Crystal  Symmetry  Functional  Formation enthalpy [eV per atom]  experiment
rock-salt CoO  Fm-3m, #225  r2SCANh  -1.4  formation enthalpy -237.9 kJ/mol (cubic, 298.15 K)
wolframite-type InTaO4  -  GGA-PBEsol  -2.4  -
Na3WO4Cl  P4/nmm, #129  r2SCAN meta-GGA  -2.3  -
rynersonite (CaTa2O6)  -  r2SCAN+D4  -3.3  -
aragonite CaCO3  -  r2SCAN+rVV10  -2.5  formation enthalpy -1207 kJ/mol (orthorhombic)
CsErZnSe3  Cmcm, #63  SCAN  -1.6  -
TlCuSe2  I-42d  r2SCAN+rVV10  -0.3  formation enthalpy -97.91 kJ/mol (298 K, EMF)
scheelite-type LiLuF4  -  PBE+D3  -3.7  -
HgSb4S8  C2/c  r2SCAN meta-GGA  -0.3  -
perovskite EuMnO3  -  RPBE  -2.2  -
tetragonal Mn2Sb  -  DFT-LDA  0.1  formation enthalpy -7.8 kcal/mol (298 K)
rock-salt VN  -  BEEF-vdW  -0.9  formation enthalpy -217.3 kJ/mol, or -1.126 eV/atom (B1)
CdI2-type FeI2  -  PBE+U  -0.4  formation enthalpy -113 kJ/mol (298 K)
EuZn2P2  P-3m1, #164  RPBE  -0.7  -
Nb2AlC MAX phase  -  B3LYP  -0.6  -
LuCd4O(BO3)3  Cm  r2SCAN+rVV10  -2.3  -
C15 HfCo2  Fd-3m  r2SCAN meta-GGA  -0.3  formation enthalpy -118 kJ/mol (by direct synthesis calorimetry)
Co2VGa  Fm-3m, #225  r2SCAN meta-GGA  -0.3  formation enthalpy -113.6 kJ/mol, or -0.2943 eV/atom (powder, 298 K, high-temperature direct synthesis calorimetry)
rhombohedral GeTe  -  BLYP  -0.1  formation enthalpy -33.4 kJ/mol (298 K)
CuV2S4  Fd-3m, #227  HSEsol  -1.1  -
CuAl2O4  Fd-3m, #227  r2SCAN0  -2.7  formation enthalpy -1823 kJ/mol, or -2.6984 eV/atom (298 K)
OsGe2  C2/m  PET-OMat (a learned potential that was trained on PBE), at its own relaxed structure and not DFT's  -0.1  -
K2B4O7  P-1, #2  HSE06+D3  -2.5  K2B4O7 (phase not stated): formation enthalpy -3326.3 kJ/mol (298 K)
rock-salt EuS  -  PET-OMat (a learned potential that was trained on PBE), at its own relaxed structure and not DFT's  -2.2  formation enthalpy -451.9 kJ/mol (cubic, 298 K)
C15 TaV2  -  AM05  -0.1  -
NaBa2Cu3S5  C2/m, #12  r2SCAN-L  -1.1  -
ZrTe3O8  Ia-3, #206  DFT-LDA  -1.9  -
scheelite-type EuWO4  -  r2SCAN+D4  -2.9  -
ThO2  Fm-3m  vdW-DF3-opt2  -4.1  formation enthalpy -4.238 eV/atom (face-centered cubic, 298 K)
ErPt2  Fd-3m, #227  BEEF-vdW, with its ensemble's spread  -1.1  formation enthalpy -323.3 kJ/mol (powder, direct synthesis calorimetry)
stibnite-type Bi2S3  -  PBE+D3  -0.4  formation enthalpy -143.1 kJ/mol (bismuthinite)
Ba9SrTi10O30  P4, #75  r2SCAN meta-GGA  -3.4  -